[rVV10] rhombohedral Mo2SSe2Te [R3m], -1.2% isotropic strain within the (0001) plane: computed direct band gap = 0.731 eV
[WC] monoclinic Y4Co4InGa [C2/m] (remark: doubtful: it includes the strain energy of another functional's geometry): formation enthalpy = -0.31 eV per atom
[r2SCAN] ZrNbAl4 [P6/mmm]: average volume per atom = 17.1 Å³ per atom
[MS-PBEl] cubic V6PtIn [Pm-3] (remark: doubtful: the average over energy may be far from the value at the Fermi level itself, and can even change the other way): D(E) averaged from about 0.2 eV below to about 0.2 eV above EF = 1.209 states/eV per atom
[rMS-RPBEl] tetragonal LaCuSn3 [I4mm]: average volume per atom = 25.1 Å³ per atom
[PBEsol+DMFT] tetragonal TiRu2P2 [I4/mmm]: largest long-lived d-shell local moment in the paramagnetic state = 0.298 μ_B, largest instantaneous d-shell magnetic moment = 1.648 μ_B, ratio of the quasiparticle effective mass to the band mass = 1.258
[PBEsol] trigonal NbV2Au9 [P-3m1]: K0 = 164 GPa
[LAK] rhombohedral TiZrC2 [R-3m]: average volume per atom = 11.9 Å³ per atom
[HSE06] CoPt7 [Fm-3m] (remark: doubtful; without LO-TO splitting): ω_max(Γ) = 206 cm-1
[r2SCAN] orthorhombic In2GaAsSb2 [Imm2]: formation enthalpy = -0.26 eV per atom
[r2SCAN] WC-type molybdenum mononitride [P-6m2], +3.6% [11-20]/[0001] shear strain: D(E) averaged from about 0.2 eV below to about 0.2 eV above EF = 0.545 states/eV per atom, ⟨vF⟩ = 6.168 10⁵ m/s, strain-induced change in total energy = 4.708 meV per atom, shearing stress = 4.451 GPa
[HISS] trigonal Pd2In3 [P-3m1], ε_[11-20] = -1%, uniaxial: D(E) averaged from about 0.2 eV below to about 0.2 eV above EF = 0.220 states/eV per atom, strain-induced change in total energy = 0.669 meV per atom, uniaxial stress (tension positive) = -1.137 GPa
[r2SCAN+SOC] cubic TiRuNiAl [F-43m]: computed band gap Eg = 0.00 eV
[HSE06] famatinite InGa3As4, under an applied pressure of 6 GPa (remark: without LO-TO splitting): ω_max(Γ) = 298 cm-1
[HSE06] In3As2S [P-3m1] (remark: without LO-TO splitting): ω_max(Γ) = 186 cm-1
[r2SCAN] NaZnP [P-6m2]: computed direct band gap = 1.411 eV
[vdW-DF2] CsCl-type TiRu, +2.25% [001]/[110] shear strain: lowest q = 0 optical phonon frequency ν_opt (minus sign if imaginary) = 193.5 cm-1
[PBEsol] orthorhombic ZnZr3 [Cmcm]: average volume per atom = 20.0 Å³ per atom
[HSE06] AgScO2 [P63/mmc]: calculated density = 5.508 g/cm3, avg. NN distance rNN = 2.087 Å, a = 3.224 Å, c-axis length = 12.38 Å, ⟨d⟩ from the Sc site to its 6 NNs = 2.122 Å
[WC] Ti2Ag [I4/mmm]: lowest q = 0 optical phonon frequency ν_opt (minus sign if imaginary) = 135.0 cm-1
[rVV10] alpha-elemental nitrogen [Pa-3] (remark: without LO-TO splitting): ω_max(Γ) = 2366 cm-1; vs expt.: highest zone-centre phonon = 2328 cm⁻¹ (Raman)
[BEEF-vdW] monoclinic Cu4Mg2SiGeS8 [Pm]: hole eff. mass (directional harmonic avg.) = 0.808 m₀
[PET-OMat-S (machine-learned potential)] cubic NiZrF6 [Fm-3m], +1.5% isotropic strain within the (001) plane (remark: without LO-TO splitting): ω_max(Γ) = 634 cm-1
[HSE03] orthorhombic Hf3BN2 [Immm], -2.25% biaxial strain in (001), no Poisson relaxation: D(E) averaged from about 0.2 eV below to about 0.2 eV above EF = 0.192 states/eV per atom, strain-induced change in total energy = 24.98 meV per atom, half-trace of the in-plane stress tensor (compression negative) = -15.14 GPa
[HSEsol] rhombohedral Lu2N [R-3m]: lowest q = 0 optical phonon frequency ν_opt (minus sign if imaginary) = 106.7 cm-1
[PET-OMAD-S (machine-learned potential)] cubic MgHg3Te4 [P-43m]: average volume per atom = 34.3 Å³ per atom
[PET-OMat-S (machine-learned potential)] monoclinic Cd2Ge2AsP3 [C2], ε_[100] = +1%, uniaxial: strain-induced change in total energy = 0.513 meV per atom, uniaxial stress (tension positive) = 0.694 GPa
[LDA] rhombohedral InB3N3P [R3m]: average volume per atom = 9.3 Å³ per atom
[r2SCAN] monoclinic Ag4AuSn [C2]: d_min(Ag–first shell) = 2.903 Å, distance from silver to the furthest atom in its first coordination sphere = 3.042 Å
[PBEsol] YCo4Ga [F-43m]: D(E) averaged from about 0.2 eV below to about 0.2 eV above EF = 1.361 states/eV per atom, spin polarization near EF = -58.04 %, Hill shear modulus = 30.52 GPa, Young's modulus (Voigt–Reuss–Hill average) = 85.70 GPa, elastic stiffness c11 = 177.2 GPa, elastic stiffness c12 = 134.6 GPa
[PBEsol] orthorhombic Sc4AsSe3 [Cmmm], +2% isotropic strain within the (001) plane: average volume per atom = 20.2 Å³ per atom
[PBEsol] monoclinic MgHg3RhNi [C2/m]: average volume per atom = 19.6 Å³ per atom